{"compound": "CsVI3", "space_group": "P63/mmc, No. 194", "method": "r2SCAN meta-GGA", "mean atomic volume [Å³ per atom]": 40.1, "measured": "volume = 38.72 Å³/atom (diffraction)"}